Calculated properties

SOGGA11 run on Cu2GeSe3 in No. 8 finished: calculated energy gap = 0.00 eV [measured: Cu2GeSe3 (Imm2): band gap 0.78 eV]
HSE06 run on Hf2TiCrN4 in No. 25, +0.8% biaxial strain in the (100) plane finished: largest single-site spin moment (m_max) = 3.074 Bohr magnetons
PBEsol run on Mn2Fe2PtNi3 in C2/m finished: average nearest-neighbor distance at the 12-coordinate Pt site = 2.543 Å
HSE06 run on Ta2Mn4GeSi in P4/mmm (remark: doubtful: it relaxed to a cell whose proportions differ from the given one's by over 8%) finished: frequency of the lowest Γ-point optical mode (negative values denote imaginary frequencies) = 65.28 cm-1